With HSE03, we obtain for Li3Ru (space group P6_3/mmc, #194) (remark: doubtful) a volume of 14.0 Å³/atom.

With PBEsol, we obtain for ZrSc7Bi4 (space group I-42m, #121) a lowest optical phonon at the zone centre (negative if imaginary) of 58.71 cm⁻¹.

Calculations on Ba2Mg2As2O (space group I4/mmm) with PBEsol (remark: without LO-TO splitting) yield a highest zone-center phonon frequency of 381 cm-1.

Calculations on LiTiRuAs (space group F-43m, #216) with PET-OMat-S+D3(BJ) (machine-learned potential) yield a volume of 13.2 Å³/atom.

Calculations on Cu2MnZrSe4 (space group Fmm2, #42) with HSE06 yield a hole mass (harmonic mean over directions) of 1.330 m_e and a largest spin moment on one atom of 4.533 μB.

With PBEsol, we obtain for ordered PbSnSe0.5STe0.5 (space group Cm, #8) a formation energy of -0.45 eV/atom.

Calculations on La3ScS4 (space group Cmmm, #65) with HSE06 yield a theoretical band gap of 0.00 eV.

With HSE12+SOC, we obtain for Ag2HgSnS2Te2 (space group Fmm2) a theoretical smallest direct gap of 0.559 eV.

Calculations on IrNiGe2 (space group Pmc21) with PBEsol yield a lowest optical phonon at the zone centre (negative if imaginary) of 91.23 cm⁻¹.

With PBEsol, we obtain for Na2PbI4 (space group Cmmm, #65) (+2.4% (001) biaxial strain, out-of-plane dimension fixed) (remark: without LO-TO splitting) a highest zone-center phonon frequency of 150 cm-1.

With OFR2, we obtain for Sr2Au (space group I4/mcm, #140) a density of states within about 0.2 eV of the Fermi level of 0.821 states/eV per atom.

Calculations on Heusler TiFe2Sn with HSEsol yield a volume of 12.9 Å³/atom. Experiment gives it a volume of 14.01 Å³/atom (diffraction).

With HSE03, we obtain for Cs2ZnF5 (space group P4/mmm, #123) a volume of 21.9 Å³/atom.

Calculations on HfSnO4 (space group I-4m2, #119) (biaxially strained by +0.8% in the (110) plane) with PET-OMAD-S (machine-learned potential) yield an energy relative to the unstrained cell of 0.994 meV/atom and a mean in-plane stress, positive in tension of 1.408 GPa.

Calculations on YVIr2Al (space group I-4m2) with r2SCAN yield a density of states within about 0.2 eV of the Fermi level of 1.091 states/eV per atom.

Calculations on NaAgCdS2 (space group P3m1, #156) with TASK yield a mean electron effective mass of 0.26 m_e.